Computed values

We ran SevenNet-0 (machine-learned potential) on Bi1 Fe2 La1 O6 in R3 (+2% biaxial strain in the (0001) plane) and found that its volume is 13.0 Å³/atom. We ran SevenNet-0 (machine-learned potential) on Mo2Co in Fm-3m (at 1.5 GPa) and found that its volume is 15.6 Å³/atom. We ran PET-MAD-S 1.6 (machine-learned potential) on Hf1 N7 V2 Zr4 in Cm (-1% biaxial strain in the (001) plane) and found that its volume is 11.0 Å³/atom. When NdFe9Si4 in I4/mcm is calculated with DFT-PBE, the volume is 12.6 Å³/atom. When As1 Ba1 Ge1 Ni2 in C2/m (-1% uniaxial strain along [010]) is calculated with SevenNet-0 (machine-learned potential), the volume is 20.3 Å³/atom. We ran MACE-MPA-0 (machine-learned potential) on TiMn2 in P63/mmc and found that its volume is 12.7 Å³/atom. When it is measured, the volume is 13.38 Å³/atom (diffraction). We ran DFT-PBEsol on Al1 Au2 Li4 Pb1 in R3m and found that its volume is 16.4 Å³/atom. We ran PET-OMat-S (machine-learned potential) on O6 Pb2 Sc1 Ta1 in Amm2 (-1% biaxial strain in the (001) plane) and found that its volume is 14.0 Å³/atom.